Computed values

Task: estimate the PBEsol result for InAlO3 (space group R3m) (-3% biaxial strain in the (11-20) plane, other dimensions held).
Answer: lowest Γ-point phonon frequency excluding acoustic modes (imaginary reported as negative) 187.4 cm⁻¹, average high-frequency dielectric constant 3.873 and mean long-wavelength refractive index 1.968

Q: What does PBEsol give for ZrV₅CN₅ (space group #156) (+1% biaxial strain in the (0001) plane)?
A: The mean atomic volume is 9.1 A^3/atom.

Task: estimate the PBEsol result for PdPt₅Ge₃ (space group #38) (+1.8% shear strain between [100] and [001]).
Answer: near-Fermi-level density of states (DOS, window half-width ≈ 0.2 eV) 0.213 states/eV per atom, total energy per atom referenced to zero strain 1.160 meV/atom and σ_shear 1.395 GPa

Q: What does PBE give for MgVHg6 (space group P-6m2)?
A: The mean atomic volume is 22.0 A^3/atom.

Q: What does PET-OMat-S+D3(BJ) (machine-learned potential) give for Sc₆Se₂Te₇ (space group #12) (remark: without LO-TO splitting)?
A: The top zone-centre optical mode is 263 cm⁻¹.

Q: What does SevenNet-0 (machine-learned potential) give for GeZnO₂ (space group #156)?
A: The lowest Γ-point phonon frequency excluding acoustic modes (imaginary reported as negative) is 44.16 cm⁻¹.

Q: What does PBE give for SrCaSn₂O₆ (space group #121)?
A: The mean atomic volume is 13.3 A^3/atom.

Q: What does LDA give for In₅N₂Sb₃ (space group #119)?
A: The mean atomic volume is 25.3 A^3/atom.

Q: What does WC give for LiBO₂ (lithium metaborate) (space group #14) (remark: doubtful: it includes the strain energy of another functional's geometry)?
A: The formation enthalpy is -2.40 eV atom⁻¹.
Experiment gives it a formation enthalpy of -1032.2 kJ/mol, or -2.6745 eV/atom (298.15 K).

Task: estimate the PBE result for 2H-aluminum nitride (+2% biaxial strain in the (0001) plane).
Answer: static ε_r 9.2
In the lab, unstrained AlN (P63mc) shows a static permittivity of 8.7 (ceramic, at 1 MHz).

Task: estimate the SCAN result for La₂Au₂MgSn (space group #156).
Answer: mean atomic volume 26.0 A^3/atom

Task: estimate the PET-MAD-S 1.6 (machine-learned potential) result for HfZrNb₂O₈ (space group #115) (-2% biaxial strain in the (001) plane).
Answer: total energy per atom referenced to zero strain 15.78 meV/atom and average in-plane stress (tensile positive) -12.00 GPa

Q: What does PBEsol give for rock-salt tantalum monocarbide (space group #225) (+0.75% biaxial strain in the (110) plane)?
A: The calculated density is 14.50 g/cm^3, the ⟨d_NN⟩ is 2.223 angstrom, the shortest Ta–neighbor distance in the first coordination shell is 2.223 angstrom, the d_max from Ta to its first coordination shell is 2.237 angstrom and the lattice strain Δd/d_0 of the (110) planes is -0.524 %.
As measured, unstrained TaC (cubic, Fm-3m) has a density of 14.5 g/cm³ (293 K).

Q: What does PET-OMat-S+D3(BJ) (machine-learned potential) give for SnBi₂Sb₂Te₇ (space group #164)?
A: The C44 is 29.10 GPa.

Q: What does PBE0@PBE give for CaHCl (calcium hydride chloride) (space group #194)?
A: The calculated band gap is 5.81 eV.

Q: What does PET-MAD-S 1.6 (machine-learned potential) give for InAlAsBi (space group #25)?
A: The lowest Γ-point phonon frequency excluding acoustic modes (imaginary reported as negative) is 51.93 cm⁻¹.

Task: estimate the LDA result for CoAgCu2 (space group P4/mmm).
Answer: mean atomic volume 12.0 A^3/atom

Task: estimate the MACE-MPA-0 (machine-learned potential) result for rock-salt sodium fluoride.
Answer: mean atomic volume 13.3 A^3/atom
Experiment gives it a volume of 12.49 Å³/atom (341 K, diffraction).

Task: estimate the PBEsol result for LaLuAl₂O₆ (space group #121) (+2.4% biaxial strain in the (100) plane).
Answer: m_h* (harmonic average over directions) 0.913 m_0 and average in-plane stress (tensile positive) 9.462 GPa

Task: estimate the r²SCAN result for InGa₃Al₂As₆ (space group #8).
Answer: m_h* (harmonic average over directions) 0.194 m_0

Task: estimate the PET-OMAD-S (machine-learned potential) result for BaSrHfSnO₆ (space group #47) (+1.6% uniaxial strain along [010]).
Answer: total energy per atom referenced to zero strain 2.509 meV/atom and uniaxial tensile stress (negative in compression) 3.617 GPa

Task: estimate the vdW-DF-cx result for MgHgS₂ (space group #160) (+1.5% biaxial strain in the (0001) plane).
Answer: lowest Γ-point phonon frequency excluding acoustic modes (imaginary reported as negative) 45.21 cm⁻¹

Task: estimate the MACE-MPA-0 (machine-learned potential) result for TiZrO4 (space group I41/a).
Answer: formation enthalpy -3.34 eV atom⁻¹
As measured, TiZrO4 (Pbcn) has a formation enthalpy of -2024.1 kJ/mol (298 K).

Task: estimate the PBE result for TbRhSi₃ (space group #107).
Answer: magnetization M 1.16 μB per atom

Q: What does PBE give for KAlF₄ (potassium aluminum tetrafluoride) (space group #119) (+3% shear strain between [100] and [001])?
A: The total energy per atom referenced to zero strain is 0.085 meV/atom and the σ_shear is 0.048 GPa.

Task: estimate the PW91 result for HfCo4Al8 (space group I4/mmm).
Answer: formation enthalpy -0.51 eV atom⁻¹

Task: estimate the PBE result for Sr3Hg (space group Fm-3m).
Answer: formation enthalpy -0.08 eV atom⁻¹

Task: estimate the PBE+U result for Ag₂Mn₂OF₆ (space group #227).
Answer: formation enthalpy -2.09 eV atom⁻¹

Q: What does Stillinger-Weber (force field) give for zinc-blende CdSe (space group F-43m) (+1.5% biaxial strain in the (111) plane)?
A: The total energy per atom referenced to zero strain is 4.307 meV/atom and the average in-plane stress (tensile positive) is 1.630 GPa.

Q: What does PBEsol give for InGaN2 (space group Cm) (remark: without LO-TO splitting)?
A: The top zone-centre optical mode is 666 cm⁻¹.

Task: estimate the PBEsol result for AuAg₃ (space group #59) (+2.4% uniaxial strain along [010]).
Answer: mean atomic volume 16.9 A^3/atom

Q: What does PET-OMAD-S (machine-learned potential) give for Cd₃GeS₄ (space group #160)?
A: The formation enthalpy is -0.49 eV atom⁻¹.